{"formula": "ReVS2Se2", "sg": "P-6m2", "xc": "PBE+D3(BJ)", "magnetization M [μB/atom]": 0.18}
{"formula": "trigonal Te", "sg": "P3_121", "lab value": "shear modulus 15.7 GPa (A8), Young's modulus 41 GPa, C11 33 GPa, C12 9.1 GPa (single crystal), C13 25 GPa (single crystal, 295 K, sound velocity)", "xc": "r2SCAN+D4", "Hill shear modulus [GPa]": 14.23, "Young's modulus (Voigt–Reuss–Hill average) [GPa]": 34.67, "elastic constant C11 [GPa]": 27.55, "elastic constant C12 [GPa]": 6.71, "elastic constant C13 [GPa]": 20.50}
{"formula": "ScOF", "sg": "R-3m", "xc": "DFT-PBEsol", "mass density [g cm⁻³]": 4.117, "mean nearest-neighbour (NN) spacing [Å]": 2.154, "lattice constant a [Å]": 3.539, "lattice constant c [Å]": 17.84, "average distance from the Sc site to its 8 nearest neighbors [Å]": 2.197}
{"formula": "Au2PdIn", "sg": "P3m1", "xc": "SevenNet-l3i5 (machine-learned potential)", "atomic volume [Å3/atom]": 18.7}